compound & symmetry & system & functional & result & measured \\
\hline
ordered AlP$_{0.8}$Sb$_{0.2}$ & R3m, no. 160 & - & r2SCAN & cell length a 3.963 Å; c-axis lattice parameter 48.75 Å; mass density 2.860 g/cm3; avg. NN distance r$_{NN}$ 2.392 Å; shortest center-to-vertex distance in the Sb coordination polyhedron 2.552 Å; longest Sb bond length in the first coordination shell 2.650 Å & - \\
KHI2 & I4/mcm & +1.5% biaxial strain in the (001) plane & r2SCAN & cell length a 8.165 Å; c-axis lattice parameter 8.549 Å; mass density 3.425 g/cm3; avg. NN distance r$_{NN}$ 2.367 Å; shortest center-to-vertex distance in the K coordination polyhedron 3.721 Å; longest K bond length in the first coordination shell 3.721 Å & - \\
SrH$_{4}$O$_{2}$BrCl & Cm, no. 8 & - & PBEsol & cell length a 8.246 Å; lattice parameter b 9.282 Å; c-axis lattice parameter 4.434 Å; mass density 2.420 g/cm3; avg. NN distance r$_{NN}$ 1.426 Å; cell angle beta (conventional cell) 104.9 degrees & - \\
2H-NbS2 & P63/mmc & +3% uniaxial strain along [11-20] & r²SCAN+D3(BJ) & cell length a 3.331 Å; c-axis lattice parameter 11.91 Å; mass density 4.468 g/cm3; avg. NN distance r$_{NN}$ 2.464 Å; shortest center-to-vertex distance in the Nb coordination polyhedron 2.464 Å; longest Nb bond length in the first coordination shell 2.488 Å & unstrained NbS2 (hexagonal, P63/mmc): density 4.41 g/cm³; unstrained NbS2 (hexagonal, two-layer, P63/mmc): a = 3.31, c = 11.89 Å \\
MgSnO$_{3}$ (magnesium tin oxide) & P2$_{1}$/m, no. 11 & (001) plane strained biaxially by +3% & r²SCAN+D3(BJ) & cell length a 5.866 Å; lattice parameter b 3.329 Å; c-axis lattice parameter 7.739 Å; mass density 4.515 g/cm3; avg. NN distance r$_{NN}$ 1.973 Å; shortest center-to-vertex distance in the O coordination polyhedron 1.950 Å & - \\
ordered BaI$_{0.5}$Br$_{1.5}$ & P$\bar{4}$m2, no. 115 & - & r2SCAN & cell length a 5.577 Å; c-axis lattice parameter 7.894 Å; mass density 4.338 g/cm3; avg. NN distance r$_{NN}$ 3.400 Å & - \\
Ni$_{3}$C (nickel carbide) & R$\bar{3}$c, no. 167 & - & r2SCAN & cell length a 4.551 Å; c-axis lattice parameter 12.82 Å; mass density 8.149 g/cm3; avg. NN distance r$_{NN}$ 1.867 Å & a = 4.553, c = 12.92 Å; Ni3C (trigonal, R-3c): density 7.957 g/cm³ \\
TaV$_{2}$ Laves phase & Fd$\bar{3}$m, no. 227 & - & r2SCAN & cell length a 7.101 Å; mass density 10.49 g/cm3; avg. NN distance r$_{NN}$ 2.655 Å & a = 7.16 Å (diffraction) \\
NaAlPH & P63mc & at 7.5 GPa & r2SCAN & cell length a 3.762 Å; c-axis lattice parameter 9.813 Å; mass density 2.263 g/cm3; avg. NN distance r$_{NN}$ 1.958 Å; shortest center-to-vertex distance in the P coordination polyhedron 2.307 Å; longest P bond length in the first coordination shell 2.307 Å & - \\
Ca$_{2}$Pd$_{3}$Si (calcium palladium silicide) & R$\bar{3}$m, no. 166 & (11$\bar{2}$0) plane strained biaxially by -1% & r2SCAN & cell length a 5.570 Å; c-axis lattice parameter 11.92 Å; mass density 6.593 g/cm3; avg. NN distance r$_{NN}$ 2.677 Å; shortest center-to-vertex distance in the Ca coordination polyhedron 2.916 Å; longest Ca bond length in the first coordination shell 3.364 Å & - \\
NaInSe$_{2}$ (sodium indium selenide) & R$\bar{3}$m, no. 166 & - & PBEsol & cell length a 3.972 Å; c-axis lattice parameter 20.90 Å; mass density 5.158 g/cm3; avg. NN distance r$_{NN}$ 2.823 Å & a = 3.972, c = 20.89 Å (powder, X-ray diffraction) \\
InAl$_{3}$P$_{2}$As$_{2}$ & P$\bar{4}$m2, no. 115 & - & r2SCAN & cell length a 4.011 Å; c-axis lattice parameter 11.37 Å; mass density 3.701 g/cm3; avg. NN distance r$_{NN}$ 2.436 Å; shortest center-to-vertex distance in the Al coordination polyhedron 2.400 Å; longest Al bond length in the first coordination shell 2.442 Å & - \\
LiZn$_{2}$GaO$_{4}$ (lithium zinc gallium oxide) & I$\bar{4}$2m, no. 121 & - & r2SCAN & cell length a 4.515 Å; c-axis lattice parameter 8.894 Å; mass density 4.971 g/cm3; avg. NN distance r$_{NN}$ 1.904 Å & - \\
HgZn$_{2}$S$_{2}$Se & Cm, no. 8 & - & HSE06 & cell length a 6.902 Å; lattice parameter b 3.985 Å; c-axis lattice parameter 10.24 Å; mass density 5.738 g/cm3; avg. NN distance r$_{NN}$ 2.416 Å; average distance from Zn to its 4 nearest neighbors 2.408 Å & - \\
CaO$_{3}$ (calcium oxide) & Aea2, no. 41 & - & HSE06 & cell length a 5.788 Å; lattice parameter b 6.052 Å; c-axis lattice parameter 5.614 Å; mass density 2.975 g/cm3; avg. NN distance r$_{NN}$ 1.670 Å & - \\
MgTaN$_{2}$ (magnesium tantalum nitride) & I4$_{1}$/amd, no. 141 & - & r2SCAN & cell length a 4.288 Å; c-axis lattice parameter 8.842 Å; mass density 9.530 g/cm3; avg. NN distance r$_{NN}$ 2.144 Å & - \\